First-principles data

Crystal; Symmetry; System; Method; Remark; Atomic volume [Å3/atom]; experiment
Ge2SiN4; P21/m, No. 11; -; DFT (PBEsol); -; 11.9; -
cubic ScB12; -; -0.75% isotropic strain within the (110) plane; PET-MAD-S 1.6 (machine-learned potential); -; 7.7; unstrained ScB12 (Fm-3m): volume = 7.80 Å³/atom (diffraction)
LiNbO3; C2/m; +1% biaxial strain in the (001) plane; DFT (PBEsol); -; 12.2; unstrained LiNbO3 (R3c): volume = 10.62 Å³/atom (293 K, diffraction)
ZrHf2SSe5; P3m1, No. 156; +1.6% isotropic strain within the (0001) plane; MACE-MPA-0+D3(BJ) (machine-learned potential); -; 24.5; -
SnBeCTe; I212121, No. 24; -; MACE-MPA-0 (machine-learned potential); -; 19.2; -
GaIn6P2As5; R3m, No. 160; -; DFT (PBEsol); -; 26.6; -
CuPt-ordered Ga2PAs; R3m; -; PBE+D3(BJ); -; 21.7; -
ordered Hf0.25Zr0.75O2; Amm2, No. 38; -; DFT (r2SCAN); -; 11.2; -
BiTaK2O6; P4/mmm, No. 123; -; MACE-MPA-0 (machine-learned potential); -; 14.3; -
MgZn2O3; Imm2; +3% biaxial strain in the (001) plane; rigid-ion Morse (force field); -; 11.9; -
Fe2TmSb2; P4/nmm, No. 129; -; DFT (PBE); -; 19.5; -
GaCr4S8; F-43m, No. 216; -; DFT (PBE); -; 18.7; -
Ag3Hg; Pm-3m, No. 221; -; DFT (LDA); -; 17.0; -
hexagonal MoP; -; -2% isotropic strain within the (10-10) plane; DFT (r2SCAN); -; 14.1; unstrained MoP (P-6m2): volume = 14.35 Å³/atom (diffraction)
ZnHg2Cd2S5; Imm2, No. 44; -; PBE+D3; -; 24.2; -
TiGeO4; Cmmm; -; DFT (r2SCAN); -; 9.9; -
AlPO4; I-4, No. 82; [110] axis strained uniaxially by -1.2%; AM05; -; 14.6; unstrained AlPO4 (P3121): volume = 12.86 Å³/atom (diffraction)
chalcopyrite AgGaSe2; I-42d; -; DFT (PBE); -; 26.0; volume = 24.42 Å³/atom (diffraction)
ZnSiN2; P3m1, No. 156; +1.5% isotropic strain within the (0001) plane; PET-OMat-S (machine-learned potential); -; 11.0; -
K2PO3F; Pnma, No. 62; [100] axis strained uniaxially by +2.4%; PET-OMat-S (machine-learned potential); -; 17.5; unstrained K2PO3F (Pnma): volume = 16.29 Å³/atom (diffraction)
CrZnTe2; Pmmm, No. 47; -; MACE-MPA-0 (machine-learned potential); not the ground state; 23.9; -
HgNa2O2; I4/mmm, No. 139; -; rSCAN; -; 15.2; volume = 15.49 Å³/atom (diffraction)
Os3LaSi2; P6/mmm, No. 191; [11-20] axis strained uniaxially by +2%; PET-OMat-S (machine-learned potential); -; 17.2; -
Ba2Bi2O5; P21/c; -1.2% biaxial strain in the (001) plane; DFT (PBE); -; 19.5; -